compound, space group, system, functional, result, measured
Ga2Al2AsP3, Fmm2, "Cd substituting for Al, 1 in 8", GGA-PBEsol, a 7.822 angstrom; b-axis length 7.768 angstrom; cell parameter along the c axis 11.12 angstrom; average distance from the dopant site to its 4 nearest neighbors 2.522 angstrom; volume change per atom 1.103 %, -
CuAl7, Cmmm, -, GGA-PBE, a 7.870 angstrom; b-axis length 11.52 angstrom; cell parameter along the c axis 2.801 angstrom; ρ 3.300 g/cm3; mean NN distance 2.739 angstrom; shortest interatomic distance 2.707 angstrom, -
ScMnSi, P-62m, -, GGA-PBEsol, a 6.460 angstrom; cell parameter along the c axis 3.761 angstrom, "a = 6.551, c = 3.861 Å (Fe2P type, X-ray diffraction)"
zirconium titanate, P2_12_12, -, GGA-PBE, a 4.761 angstrom; b-axis length 5.123 angstrom; cell parameter along the c axis 5.693 angstrom; ρ 4.858 g/cm3; mean NN distance 1.964 angstrom; shortest interatomic distance 1.901 angstrom, "ZrTiO4 (orthorhombic, Pbcn): density = 5.15 g/cm³ (theoretical density from unit cell)"
MgCdZn2S4, R3m, "S-site P (next to 1 Mg and 3 Zn), 25% P substitution", GGA-PBE, a 3.926 angstrom; cell parameter along the c axis 40.44 angstrom; average distance from the dopant site to its 4 nearest neighbors 2.478 angstrom; volume change per atom 0.770 %, -
Zr3NbC4, R-3m, -, GGA-PBEsol, a 3.255 angstrom; cell parameter along the c axis 31.94 angstrom, -
rock-salt lutetium monoselenide, Fm-3m, "Lu-site Y, sublattice concentration 1/16", GGA-PBE, a 5.641 angstrom; average distance from the dopant site to its 6 nearest neighbors 2.860 angstrom; volume change per atom 0.491 %, -
InAl4Sb5, Cm, "Sb-site Si (site 2 of 5), sublattice concentration 1/15", r²SCAN, a 7.617 angstrom; b-axis length 4.401 angstrom; cell parameter along the c axis 18.14 angstrom; average distance from the dopant site to its 4 nearest neighbors 2.471 angstrom; volume change per atom -1.764 %, -
SiGe, P21/m, under -1.2% of biaxial strain in the (001) plane ({110} on the underlying cubic axes), GGA-PBE, a 5.532 angstrom; b-axis length 3.925 angstrom; cell parameter along the c axis 7.990 angstrom, -
HfZr2TiSi4, Pm, -, r²SCAN, a 5.226 angstrom; b-axis length 3.745 angstrom; cell parameter along the c axis 6.868 angstrom, -
K2ZrWO6, P4/mmm, "Al substituting for Zr, 1 in 4", GGA-PBEsol, a 3.973 angstrom; cell parameter along the c axis 8.144 angstrom; average distance from the dopant site to its 6 nearest neighbors 1.985 angstrom; volume change per atom -2.711 %, -
CaPbS2, R-3m, "Ca-site Cu, sublattice concentration 1/7", GGA-PBEsol, a 4.051 angstrom; cell parameter along the c axis 20.16 angstrom; average distance from the dopant site to its 6 nearest neighbors 2.742 angstrom; volume change per atom -1.836 %, -
InScN2, Pna2_1, -, GGA-PBEsol, a 6.107 angstrom; b-axis length 7.039 angstrom; cell parameter along the c axis 5.472 angstrom; ρ 5.302 g/cm3; mean NN distance 2.104 angstrom; shortest interatomic distance 2.088 angstrom, -
silicon-I, -, "Al at a substitutional site, 3.12% Al substitution", r²SCAN, a 5.454 angstrom; average distance from the dopant site to its 4 nearest neighbors 2.427 angstrom; volume change per atom 0.804 %, -
Si4GeSn3, P2, "Sn-site As (next to 2 Si and 2 Sn), 16.7% As substitution", GGA-PBEsol, a 5.812 angstrom; b-axis length 5.817 angstrom; cell parameter along the c axis 5.845 angstrom; average distance from the dopant site to its 4 nearest neighbors 2.598 angstrom; volume change per atom -2.335 %, -
ZnZr2NiIn, Cmmm, -, GGA-PBE, a 10.27 angstrom; b-axis length 10.39 angstrom; cell parameter along the c axis 3.457 angstrom; ρ 7.586 g/cm3; mean NN distance 2.636 angstrom; mean nearest-neighbour (NN) distance of nickel for a coordination number of 9 2.706 angstrom, -
Ir2PtNiSi4, Pm, "Si-site Ga (site 4 of 4), 25% Ga substitution", GGA-PBE, a 5.505 angstrom; b-axis length 3.420 angstrom; cell parameter along the c axis 6.201 angstrom; average distance from the dopant site to its 8 nearest neighbors 2.600 angstrom; volume change per atom 2.535 %, -
MnP-type platinum silicide, -, -, GGA-PBE, a 5.656 angstrom; b-axis length 3.635 angstrom; cell parameter along the c axis 5.985 angstrom, "a = 5.595, b = 3.603, c = 5.932 Å (diffraction, on the paper's own axes)"
TaMoC2, P-6m2, "C-site O, sublattice concentration 1/24", r²SCAN, a 2.969 angstrom; cell parameter along the c axis 5.698 angstrom; average distance from the dopant site to its 6 nearest neighbors 2.258 angstrom; volume change per atom -0.160 %, -
SnGe9, Cm, -, GGA-PBEsol, a 7.062 angstrom; b-axis length 4.078 angstrom; cell parameter along the c axis 16.84 angstrom, -
WTiTe4, P-6m2, "Te-site Sb (next to 3 W), sublattice concentration 1/16", rev-vdW-DF2, a 3.636 angstrom; cell parameter along the c axis 13.64 angstrom; average distance from the dopant site to its 3 nearest neighbors 2.770 angstrom; volume change per atom -0.549 %, -
strontium hafnate, Imma, -, r²SCAN, a 5.775 angstrom; b-axis length 8.120 angstrom; cell parameter along the c axis 5.796 angstrom, -
B1 hafnium nitride, -, -, GGA-PBE, a 4.544 angstrom; ρ 13.63 g/cm3; mean NN distance 2.272 angstrom; mean nearest-neighbour (NN) distance of hafnium for a coordination number of 6 2.272 angstrom, "a = 4.53 Å (cubic, 298 K), density = 13.8 g/cm³ (NaCl type, X-ray density)"
InGa2AlSb4, Pm, "Pb substituting for In, 1 in 4", GGA-PBE, a 7.352 angstrom; b-axis length 4.477 angstrom; cell parameter along the c axis 7.781 angstrom; average distance from the dopant site to its 4 nearest neighbors 2.960 angstrom; volume change per atom 1.088 %, -